Benchmark for C4H3NO4S4 (P21/c)

Volume. Calculations give 12.51 Å³/atom with r²SCAN+rVV10. Experiment gives 13.06 Å³/atom (180 K, diffraction).